Calculated properties

Calculations on CdZn2HgSSe3 (Cm) (-0.75% (001) biaxial strain) with PET-OMat-S (machine-learned potential) yield a strain energy of 0.633 meV/atom and a direction-averaged in-plane stress σip (positive for tension) of -0.532 GPa.
With HSE06, we obtain for rutile stannic oxide a calculated energy gap of 2.79 eV. In experiments on it, the band gap is 3.54 eV.
With PBEsol, we obtain for ScSi2TaO8 (I-4m2) a static refractive index n(0) averaged over directions of 2.092 and a birefringence Δn (ne − no) of 0.063.
Calculations on the calcium scandium titanium oxide CaSc2TiO6 (R-3) with BLYP yield an average volume per atom of 13.9 Å^3/atom.
Calculations on the niobium tungsten vanadium carbide NbWVC3 (Amm2) with PET-MAD-S 1.6 (machine-learned potential) yield an average volume per atom of 10.5 Å^3/atom.
With PBEsol, we obtain for TiCu2Al intermetallic (P4/mmm) an average volume per atom of 13.5 Å^3/atom. Experiment gives TiCu2Al (Fm-3m) a volume of 13.66 Å³/atom (diffraction).
Calculations on Rh2O3(II)-type gallium(III) oxide (-1% uniaxial strain parallel to [001]) with HSE06 yield a calculated energy gap of 4.32 eV. Experiment gives unstrained Ga2O3 (C2/m) a band gap of 4.85 eV (300 K).
With HSEsol, we obtain for the iridium silicide Ir2Si (Fm-3m) an average DOS within approximately ±0.2 eV of the Fermi level of 0.608 states/eV per atom and an average electron speed at the Fermi level of 8.232 10⁵ m/s.